Simulation summary

formula  symmetry  system  theory  remark  result  experiment
Pb₆SnS₇  R3̄, #148  ε_[112̄0] = -2%, uniaxial  PET-OMAD-S (machine-learned potential)  -  V/N 25.3 A^3/atom  -
Ga₄Al₂SbPAs₄  C2, #5  (001) plane strained biaxially by -2%  HSE06@PBE  -  computed Eg^dir 1.302 eV  -
Co₇Pd₃  P3m1, #156  ε_[11̄00] = -1%, uniaxial  PET-OMat-S (machine-learned potential)  -  V/N 12.3 A^3/atom  -
Pb2SSe  P4/mmm  +2% uniaxial strain along [001]  DFT (PBEsol)  -  V/N 27.5 A^3/atom  -
GeSi₅C₆  P3m1, #156  in the SnSi₅C₆ lattice  DFT (PBEsol)  -  isotropic shear modulus μ (Hill approximation) 168.1 GPa; Young's modulus E in the Hill approximation 379.6 GPa; elastic constant C11 416.7 GPa; elastic constant C12 71.88 GPa; elastic constant C13 27.31 GPa  -
ordered Ca₀.₅Sr₀.₅TiO₃  P4mm, #99  +3% equibiaxial strain in (001), other strain components zero  DFT (PBE)  doubtful  hole eff. mass (directional harmonic avg.) 1.536 mₑ  -
ordered W₀.₅Mo₀.₅S₂  P6̄m2, #187  ε_[0001] = +1.5%, uniaxial  LDA (VWN)  -  computed Eg^dir 1.500 eV  unstrained W0.5Mo0.5S2 (alloy, P63/mmc): smallest direct gap 1.85 eV (photoluminescence)
ordered Cd₀.₅Mg₀.₅S₀.₇₅Te₀.₂₅  P3m1, #156  -  DFT (PBE)  -  ρ_calc 3.854 g/cm^3; mean nearest-neighbour distance 2.537 Å; unit cell dimension a 4.238 Å; lattice constant c 13.78 Å; average of the 4 shortest interatomic distances from the Mg site 2.515 Å  -
ordered ScGa₀.₅Al₀.₅O₃  P6̄m2, #187  ε_[11̄00] = -1.5%, uniaxial  B3LYP  -  computed Eg 5.37 eV  -
CsCl-type TlBr  Pm-3m  -  DFT (r2SCAN)  -  computed Eg^dir 2.333 eV  smallest direct gap 3.02 eV (CsCl structure, 4.2 K, X6+ to X6-)
MgZn5Se3Te3  P3m1  -  DFT (PBEsol)  -  heat of formation -0.59 eV per atom  -
SnS₂  -  sheet, under an in-plane biaxial strain of +3%  DFT (PBEsol)  -  computed Eg^dir 1.705 eV  -
MgZrO₃  P4mm, #99  -  vdW-DF  doubtful  hole eff. mass (directional harmonic avg.) 1.681 mₑ  -
ScVNi2  P4/mmm  -  SevenNet-l3i5 (machine-learned potential)  -  softest optical mode frequency at q = 0 (negative if unstable) 149.7 1/cm  -
TlCrSi₂O₆  C222, #21  -  PBE+U  -  largest local magnetic moment (spin contribution) 2.840 μB  -
Na₂GeO₃  Cmc2₁, #36  (001) plane strained biaxially by -3%  WC  -  hole eff. mass (directional harmonic avg.) 3.342 mₑ  -
β-SiC  -  applied [001]–[110] shear of +1.2%  GFN1-xTB (tight binding)  doubtful  average electron effective mass 0.43 mₑ  unstrained SiC (cubic, F-43m): electron mass 0.345 m_e (average mass at X valley)
Au₂PbPSb  Amm2, #38  -  SevenNet-0 (machine-learned potential)  without LO-TO splitting  ω_max(Γ) 350 1/cm  -
TaNbWC3  Imm2  -  PET-OMat-S (machine-learned potential)  -  isotropic shear modulus μ (Hill approximation) 177.2 GPa; Young's modulus E in the Hill approximation 446.6 GPa; polycrystalline Poisson's ratio ν (Hill average) 0.260; polycrystalline longitudinal elastic wave velocity vl 6.651 km s⁻¹; polycrystalline shear wave velocity 3.788 km s⁻¹; Debye characteristic temperature from elastic data 562.5 K  -
RbAlSiO₄  P6₃, #173  -  DFT (PBE)  -  ρ_calc 3.094 g/cm^3; mean nearest-neighbour distance 1.861 Å; unit cell dimension a 5.338 Å; lattice constant c 8.896 Å; average of the 9 shortest interatomic distances from the Rb site 3.106 Å  RbAlSiO4 (Pna21): density 3.14 g/cm³
GeSc₂Se₂Te₂  I4̄m2, #119  (001) plane strained biaxially by +1.6%  hybrid DFT (HSE06)  doubtful: the step to a band edge, which was taken from another method's bands, may not hold here  computed Eg^dir 0.994 eV  -
Ba₂PbSnO₆  Fm3̄m, #225  -  WC  -  heat of formation -2.02 eV per atom  -
PbCdTe₂  Cm, #8  -  DFT (PBE)  -  computed Eg^dir 1.102 eV  -
ordered Ta₀.₅Nb₀.₅VO₄  P1̄, #2  ferromagnetic order  DFT (PBE)  -  V/N 11.2 A^3/atom  -
LiAu₂  Cmmm, #65  -  DFT (PBEsol)  -  ρ_calc 13.08 g/cm^3; mean nearest-neighbour distance 2.695 Å; unit cell dimension b 7.807 Å; lattice constant c 2.727 Å; average of the 14 shortest interatomic distances from the Li site 2.968 Å  -
cadmoselite (CdSe)  -  -  B3PW91  -  computed Eg^dir 1.793 eV  band gap 1.75 eV (wurtzite, 298 K)
CuPb₂Sn₂  Ccc2, #37  -  PBEsol+D3(BJ)  -  DOS within ~0.2 eV of EF 0.523 states/eV per atom  -
Be3HgO4  I-42m  -  hybrid DFT (HSE06)  -  computed Eg^dir 3.356 eV  -
PbOS  P4/nmm, #129  -  DFT-LDA  -  DOS within ~0.2 eV of EF 0.745 states/eV per atom  -
Co₃NiCu₃Zn  P6̄m2, #187  under an applied pressure of 6 GPa  RPBE  -  computed Eg 0.00 eV  -
cubic perovskite PbHfO₃  -  -  DFT (PBE)  -  softest optical mode frequency at q = 0 (negative if unstable) -103.8 1/cm; average ε∞ 6.564  -
ordered PtPdGe₀.₅Si₀.₅  Pmmm, #47  -  SevenNet-l3i5 (machine-learned potential)  -  isotropic shear modulus μ (Hill approximation) 28.16 GPa; Young's modulus E in the Hill approximation 79.91 GPa; polycrystalline Poisson's ratio ν (Hill average) 0.419; polycrystalline longitudinal elastic wave velocity vl 4.118 km s⁻¹; polycrystalline shear wave velocity 1.539 km s⁻¹; Debye characteristic temperature from elastic data 204.7 K  -